First-principles data

monoclinic Bi2Sb4S4Te5 (Cm) by optPBE-vdW (remark: doubtful: it includes the strain energy of another functional's geometry) -> E_f -0.24 eV/atom
tetragonal La5Ag4Al (P4/mmm) by GAM (remark: doubtful: it includes the strain energy of another functional's geometry) -> E_f -0.11 eV/atom
Ag2GeSSe2 (Cmc21) by PBEsol -> E_f -0.17 eV/atom
orthorhombic Nb2TiVS8 (Cmmm) by HSE06 (remark: doubtful: it includes the strain energy of another functional's geometry) -> E_f -0.99 eV/atom
hexagonal Mg2Ga (P63/mmc) by r2SCAN -> E_f -0.04 eV/atom [lab value: Mg2Ga (P-62c): formation enthalpy = -27.2 kJ/mol (derived from measured fusion and liquid mixing enthalpies, fusion and mixing calorimetry)]
orthorhombic Sr4Cu4BiSb3 (Imm2) by r²SCAN+D3(BJ)-ATM -> E_f -0.79 eV/atom
rhombohedral Zr3VTe8 (R-3m) by rVV10 -> E_f -0.65 eV/atom
Hf2WSi2 (P4/mbm) by r2SCAN -> E_f -0.74 eV/atom
Ca3Ni2Ga4 (C2/m) by r2SCAN -> E_f -0.48 eV/atom
monoclinic HfSn4SSe9 (Cm) by r²SCAN+D3(BJ)-ATM+SOC (remark: doubtful: it includes the strain energy of another functional's geometry) -> E_f -0.64 eV/atom
Pt3Sn2SeS9 (Cm) by SCAN+rVV10 (remark: doubtful: it includes the strain energy of another functional's geometry) -> E_f -0.55 eV/atom
cubic HfNiGe (F-43m) by r²SCAN+rVV10 -> E_f -0.81 eV/atom
trigonal LiBaInCl6 (P312) by PBEsol -> E_f -1.80 eV/atom
Rh12TiAl3 (Fmm2) by r2SCAN -> E_f -0.51 eV/atom
rhombohedral HfPd3 (R-3m) by LDA (remark: doubtful: it includes the strain energy of another functional's geometry) -> E_f -0.90 eV/atom [lab value: HfPd3 (P63/mmc): formation enthalpy = -354 kJ/mol, or -0.9172 eV/atom (powder, direct synthesis calorimetry)]
tetragonal BaGa (I4/mmm) by SevenNet-0 (machine-learned potential) -> E_f -0.42 eV/atom